Computed values

1. Cs$_{2}$CuBiF$_{6}$ [P4/mmm, no. 123]: DFT-PBEsol ΔH$_{f}$ -2.19 eV/atom
2. M'-yttrium tantalate [P2/c, no. 13]: DFT (LDA) (remark: doubtful: it includes the strain energy of another functional's geometry) ΔH$_{f}$ -3.75 eV/atom; vs measured: formation enthalpy = -2067 kJ/mol, or -3.571 eV/atom (M' monoclinic, powder, 298 K, oxide melt solution calorimetry with literature oxide enthalpies)
3. InGaAlSb$_{3}$ [P3m1, no. 156]: PBE+D3 ΔH$_{f}$ -0.13 eV/atom
4. Hf$_{2}$ZrSnS$_{8}$ [P2/m, no. 10]: PBE+D3(BJ) ΔH$_{f}$ -1.36 eV/atom
5. KNaGa2O4 [P1]: r2SCAN+rVV10 (remark: doubtful: it includes the strain energy of another functional's geometry) ΔH$_{f}$ -2.03 eV/atom
6. ordered Sn$_{0.5}$Si$_{0.5}$O$_{2}$ [C2, no. 5]: DFT-PBEsol ΔH$_{f}$ -2.04 eV/atom
7. ordered Ba$_{0.5}$Sr$_{0.5}$F$_{2}$ [P4/mmm, no. 123]: TPSS ΔH$_{f}$ -3.89 eV/atom
8. Hg6SSe5 [R3]: DFT-r2SCAN ΔH$_{f}$ -0.24 eV/atom
9. chromium(III) fluoride [R$\bar{3}$c, no. 167], ferromagnetic: DFT-PBEsol ΔH$_{f}$ -2.59 eV/atom; vs measured: CrF3 (R-3c): formation enthalpy = -265.2 kcal/mol (298 K)
10. Y$_{3}$GaN$_{4}$ [R$\bar{3}$m, no. 166]: LAK (remark: doubtful: it includes the strain energy of another functional's geometry) ΔH$_{f}$ -1.35 eV/atom
11. Li4AuCuSb2 [R3m]: PET-OMat-S (machine-learned potential) ΔH$_{f}$ -0.48 eV/atom
12. Ti$_{2}$CrN$_{3}$ [C2/c, no. 15]: MACE-MPA-0 (machine-learned potential) ΔH$_{f}$ -1.33 eV/atom
13. α-cristobalite SiO2 [P41212]: DFT (LDA) ΔH$_{f}$ -3.02 eV/atom; vs measured: formation enthalpy = -909.5 kJ/mol (α-cristobalite, 298 K)
14. NbWN2Br2 [Cm]: vdW-DF ΔH$_{f}$ -0.53 eV/atom
15. ZnAg3 [Cmmm]: PET-OMat-S (machine-learned potential) ΔH$_{f}$ -0.04 eV/atom
16. Rb$_{3}$KCr$_{2}$F$_{12}$ [P$\bar{4}$m2, no. 115]: PBE+U ΔH$_{f}$ -2.98 eV/atom
17. 2H-silicon carbide [P6$_{3}$mc, no. 186], hexagonal wurtzite as starting point: SevenNet-0 (machine-learned potential) ΔH$_{f}$ -0.28 eV/atom; vs measured: SiC (3C, F-43m): formation enthalpy = -62.7 kJ/mol (298 K)
18. Ti$_{2}$S$_{2}$SeTe [P3m1, no. 156]: DFT-PBE (remark: doubtful: it includes the strain energy of another functional's geometry) ΔH$_{f}$ -1.01 eV/atom
19. Ac$_{2}$ZnPb [Fm$\bar{3}$m, no. 225]: PET-OMat-S (machine-learned potential) ΔH$_{f}$ -0.36 eV/atom
20. TiSi$_{4}$C$_{5}$ [R3m, no. 160]: WC (remark: doubtful: it includes the strain energy of another functional's geometry) ΔH$_{f}$ -0.20 eV/atom
21. HfTiO4 [Pmc21]: revTPSS (remark: doubtful: it includes the strain energy of another functional's geometry) ΔH$_{f}$ -3.10 eV/atom; vs measured: HfTiO4 (orthorhombic alpha-PbO2 type, disordered, Pbcn): formation enthalpy = -2034 kJ/mol (powder, 298 K, oxide-melt solution calorimetry with tabulated oxide enthalpies)
22. ordered NbSe$_{1.25}$Te$_{0.75}$ [P3m1, no. 156]: PBE+D3(BJ) ΔH$_{f}$ -0.68 eV/atom
23. MgNiF$_{4}$ [Cmmm, no. 65]: LAK (remark: doubtful: it includes the strain energy of another functional's geometry) ΔH$_{f}$ -3.26 eV/atom
24. ThFe2 [Fd-3m], spins ferromagnetic: DFT (LDA) ΔH$_{f}$ -0.10 eV/atom
25. HfSiC2 [P63mc]: DFT-r2SCAN (remark: doubtful: it includes the strain energy of another functional's geometry) ΔH$_{f}$ -0.21 eV/atom
26. ordered Hf$_{0.5}$Zr$_{0.5}$O$_{2}$ [P2$_{1}$/c, no. 14]: DFT-PBE (remark: doubtful: it includes the strain energy of another functional's geometry) ΔH$_{f}$ -3.49 eV/atom
27. AuSbS$_{2}$ [R3m, no. 160]: vdW-DF ΔH$_{f}$ -0.06 eV/atom
28. NiZnN$_{2}$Cl$_{2}$ [Amm2, no. 38]: DFT (LDA) (remark: doubtful: it includes the strain energy of another functional's geometry) ΔH$_{f}$ 0.06 eV/atom
29. Ag1 Ce2 Co1 In1 [Pmc2_1]: DFT-PBE ΔH$_{f}$ -0.29 eV/atom
30. TaNbC2 [P-6]: revPBE ΔH$_{f}$ -0.16 eV/atom
31. Si$_{3}$Ge$_{2}$Sn [P3m1, no. 156]: WC ΔH$_{f}$ 0.08 eV/atom
32. Ni$_{3}$Ag$_{3}$In$_{2}$ [Pm, no. 6]: PET-OMat-S (machine-learned potential) ΔH$_{f}$ 0.05 eV/atom